DFT results

PET-OMat-S (machine-learned potential) gives rock salt indium monotelluride (P = 4 GPa) a volume of 28.7 Å³/atom. Measurements on InTe (Fm-3m) at ambient pressure find a volume of 29.22 Å³/atom (diffraction).
PBE+D3 gives copper gallium disulfide (space group No. 156) ((0001)-plane biaxial strain: -1%) a volume of 18.8 Å³/atom. Experiment gives unstrained CuGaS2 (I-42d) a volume of 18.72 Å³/atom (diffraction).
MACE-MPA-0 (machine-learned potential) gives Fe<sub>2</sub>MnNi<sub>3</sub> (space group No. 12) (-2% strain applied along the [100] axis) a volume of 11.3 Å³/atom.
DFT-PBEsol gives AlBiO<sub>6</sub>Pb<sub>2</sub> (space group No. 225) a volume of 12.7 Å³/atom.
DFT-PBEsol predicts that Al2Sc3N5 (space group R-3m) has a volume of 10.0 Å³/atom.
MACE-MPA-0 (machine-learned potential) predicts that CuCo7 (space group P4/mmm) has a volume of 11.0 Å³/atom.
rev-vdW-DF2 predicts that Mo<sub>4</sub>S<sub>2</sub>SeTe<sub>5</sub> (space group No. 6) has a volume of 22.9 Å³/atom.
DFT-PBEsol predicts that As<sub>4</sub>B<sub>2</sub>Ba<sub>3</sub> (space group No. 19) has a volume of 30.2 Å³/atom.
DFT-PBE gives MoN<sub>2</sub>O<sub>2</sub>Y<sub>2</sub> (space group No. 187) (P = 2.5 GPa) a volume of 13.6 Å³/atom.
Stillinger-Weber (force field) predicts that CdSe<sub>2</sub>Zn (space group No. 186) ((0001)-plane biaxial strain: -3%) has a volume of 24.1 Å³/atom.
DFT (LDA) predicts that CdO<sub>8</sub>W<sub>2</sub>Zn (space group No. 3) has a volume of 11.4 Å³/atom.
DFT-PBE gives rhombohedral perovskite potassium niobium oxide ((0001)-plane biaxial strain: +1.6%) a volume of 13.8 Å³/atom. Experiment gives unstrained KNbO3 (P4mm) a volume of 12.98 Å³/atom (diffraction).
PET-OMAD-S (machine-learned potential) gives S<sub>3</sub>SeTeZn<sub>5</sub> (space group No. 44) a volume of 21.4 Å³/atom.
CHGNet 0.3.0 (machine-learned potential) predicts that Fe<sub>6</sub>Ta<sub>7</sub> (space group No. 166) has a volume of 14.7 Å³/atom.
DFT-PBE gives Cr<sub>4</sub>LuSi<sub>2</sub> (space group No. 58) a volume of 14.1 Å³/atom.
MACE-MPA-0 (machine-learned potential) predicts that In2Al2P3Sb (space group Pm) has a volume of 25.4 Å³/atom.
DFT-PBE predicts that O<sub>8</sub>RuTiW<sub>2</sub> (space group No. 6) ((001)-plane biaxial strain: +0.5%) has a volume of 11.1 Å³/atom.
PET-MAD-S 1.6+D3(BJ) (machine-learned potential) gives HgZnS2 (space group Cm) (+1.6% biaxial strain in the (001) plane) a volume of 22.5 Å³/atom.
PET-OMat-S (machine-learned potential) gives Ag<sub>6</sub>Mg (space group No. 139) (+1% strain applied along the [100] axis) a volume of 18.0 Å³/atom.
MACE-MPA-0 (machine-learned potential) gives SeTe<sub>5</sub>Zn<sub>6</sub> (space group No. 156) a volume of 28.8 Å³/atom.
rVV10 predicts that Se<sub>4</sub>Te<sub>2</sub>W<sub>3</sub> (space group No. 156) has a volume of 23.1 Å³/atom.
DFT-PBEsol gives hcp cadmium metal a volume of 20.9 Å³/atom. Measurements on it find a volume of 21.59 Å³/atom (diffraction).
rigid-ion Morse (force field) gives GeO<sub>4</sub>Ti (space group No. 47) a volume of 9.9 Å³/atom.
CHGNet 0.3.0 (machine-learned potential) predicts that Al<sub>3</sub>Zr<sub>4</sub> (space group No. 191) ((0001)-plane biaxial strain: +2.4%) has a volume of 20.3 Å³/atom.
DFT-PBE gives rock-salt TaC (space group Fm-3m) a volume of 11.2 Å³/atom. As measured, TaC (Fm-3m) has a volume of 11.04 Å³/atom (diffraction).
PET-OMAD-S (machine-learned potential) predicts that N<sub>3</sub>NbTaTi (space group No. 156) has a volume of 10.1 Å³/atom.
PET-MAD-S 1.6+D3(BJ) (machine-learned potential) gives BeBr2 (space group Ibam) (-3% uniaxial strain along [001]) a volume of 26.0 Å³/atom. Experimentally, unstrained BeBr2 (Ibam) has a volume of 26.77 Å³/atom (diffraction).
GFN1-xTB (tight binding) gives titania (space group No. 180) ((11-20)-plane biaxial strain: -1.5%) a volume of 16.8 Å³/atom. Experimentally, unstrained TiO2 (P42/mnm) has a volume of 10.41 Å³/atom (diffraction).
rev-vdW-DF2 predicts that HfSSe (space group No. 156) ((0001)-plane biaxial strain: -2.4%) has a volume of 22.7 Å³/atom.
SevenNet-l3i5 (machine-learned potential) gives MgO<sub>5</sub>Zn<sub>4</sub> (space group No. 8) ((100)-plane biaxial strain: -2%) a volume of 12.1 Å³/atom.
DFT (LDA) predicts that HfS<sub>2</sub>Se<sub>2</sub>Zr (space group No. 164) has a volume of 22.2 Å³/atom.
PET-OMat-S (machine-learned potential) predicts that CoNi<sub>2</sub>RuSi<sub>8</sub> (space group No. 10) ((001)-plane biaxial strain: +1.2%) has a volume of 13.8 Å³/atom.